Computed values

nickel oxide (Ni$_4$O$_3$) (P4/mmm, tetragonal) was studied in r²SCAN, where its largest site-resolved magnetic moment equals 1.57 μB, its net magnetization equals 0.00 T, its absolute value of the spin polarization at E$_F$ equals 0.00 % and its energy by which FM order is favored over the best competing order equals -127 meV per magnetic atom. MnThGeO$_6$ (P312, trigonal) was studied in r²SCAN, where its largest site-resolved magnetic moment equals 2.50 μB, its net magnetization equals 0.00 T and its energy by which FM order is favored over the best competing order equals -2.4 meV per magnetic atom. Within r²SCAN, terbium lutetium iron silicide (TbLu$_3$Fe$_4$Si$_8$) (Pmm2, orthorhombic) (remark: 4f moments left out) is found to have a largest site-resolved magnetic moment of 2.57 μB, a net magnetization of 0.00 T, an absolute value of the spin polarization at E$_F$ of 1 % and an energy by which FM order is favored over the best competing order of -8 meV per magnetic atom. Within r²SCAN+rVV10, Bi2MnSe4 (C2/m) is found to have a largest site-resolved magnetic moment of 4.38 μB, a net magnetization of 0.00 T and an energy by which FM order is favored over the best competing order of -14 meV per magnetic atom. As measured, Bi2MnSe4 (C2/m) has an ordered moment of 3.45 μB (single crystal, for Mn, 4.2 K, single-crystal neutron diffraction). intermetallic Fe$_3$NiAl$_4$ (P4/mmm, tetragonal) was studied in r²SCAN, where its largest site-resolved magnetic moment equals 2.32 μB. vanadium telluride (V$_7$Te) (Pm$\bar{3}$, cubic) was studied in r²SCAN, where its largest site-resolved magnetic moment equals 0.66 μB, its net magnetization equals 0.05 T, its absolute value of the spin polarization at E$_F$ equals 15 % and its energy by which FM order is favored over the best competing order equals 16 meV per magnetic atom. Within r²SCAN+U, nickel metavanadate (NiV$_2$O$_6$) (C2/c, monoclinic) (remark: the magnetic order is undecided) is found to have a largest site-resolved magnetic moment of 1.70 μB, a net magnetization of 0.20 T and an energy by which FM order is favored over the best competing order of 0.0 meV per magnetic atom. Within r²SCAN+U, potassium chromium sulfide (KCr$_{22}$S$_{36}$) (P$\bar{1}$, triclinic) (remark: the magnetic order is undecided) is found to have a largest site-resolved magnetic moment of 2.89 μB, a net magnetization of 0.60 T, an absolute value of the spin polarization at E$_F$ of 100 % and an energy by which FM order is favored over the best competing order of 0.0 meV per magnetic atom.